- BiMnO4, (110)-cut slab, about 8 Å thick, orientation given in the ordered crystal's axes, with selenium in place of the outermost oxygen: LDA electronic density of states near the Fermi level (within about 0.2 eV) 0.348 states/eV per atom, spin polarization P close to the Fermi level 94.88 %, largest on-site spin moment 3.483 μ_B
- Ba2O6SbSc (Fm-3m, No. 225), P replacing O, 1 out of 24: LDA calculated largest gap near EF 1.889 eV, calculated HOMO-LUMO energy gap ΔEHL 0.000 eV [experimental value: undoped Ba2O6SbSc (Fm-3m): band gap = 4.2 eV (powder, diffuse reflectance)]
- C2N2Nb3Ta5 (P3m1, No. 156), neutral N vacancy defect (next to 6 Ta), supercell size: 48 atoms, reference: pure elements: PBEsol ΔEf 3.59 eV
- La2O6SrZr (R3, No. 146): SevenNet-0 (machine-learned potential) bulk modulus B0 97 GPa
- In4NPAs2 (Pmm2), neutral P-on-In antisite (next to 2 N), 32-atom cell, from the pure elements: HSE06 (remark: doubtful: it includes the strain energy of another functional's geometry) ΔEf 1.23 eV
- 3R-TaSe2 (R3m), In substituting for Ta, 25% In: rVV10 electronic density of states near the Fermi level (within about 0.4 eV) 0.305 states/eV per atom
- MgO6Si2Zn (C2/c, No. 15), (001) face, 9.9 Å thick: HISS ionization potential 8.32 eV
- CoGaRuV (F-43m, No. 216), Ti replacing vanadium, 1 out of 8: r2SCAN electronic density of states near the Fermi level (within about 0.4 eV) 0.513 states/eV per atom, spin polarization P close to the Fermi level 80.33 %, total spin moment ms of the cell 7.051 μ_B, largest on-site spin moment 1.189 μ_B
- Mg3V2O8 (R-3m), P substituting for O (3-fold site), 1 in 32: PBEsol energy of substitution 6.34 eV
- In3IrRh2, (010)-cut slab, slab thickness ca. 13 Å, Miller indices {110} in the underlying cubic lattice, Zn substitution at the outermost In positions: SG4 electronic density of states near the Fermi level (within about 0.2 eV) 0.456 states/eV per atom
- CaIrRh3Sr (R3m, No. 160): PBEsol+DMFT largest screened d-shell local moment in the paramagnetic phase 0.120 μ_B, instantaneous d-shell moment (maximum over sites) 1.171 μ_B, quasiparticle mass enhancement 1.161
- Mg2PbS3, (11-20)-cut slab, about 8 Å thick, orientation given in the ordered crystal's axes, with zinc in place of the outermost lead: PBEsol calculated energy gap 1.38 eV
- PbBiO2F (P21/m): PBEsol atomic volume 18.1 Å3/atom
- Pb3Th5 (P63/mcm, No. 193): HSE06 electronic density of states near the Fermi level (within about 0.4 eV) 0.542 states/eV per atom
- AlNi2Pt6, (001)-cut slab, about 8 Å thick, orientation given in the ordered crystal's axes, with palladium in place of the outermost platinum: HSE06 calculated energy gap 0.00 eV
- NaO6RuSr3 (R-3c, No. 167), Rh replacing Ru, 1 out of 4: r2SCAN (remark: not the ground state; doubtful) total spin moment ms of the cell 7 μ_B, largest on-site spin moment 1.768 μ_B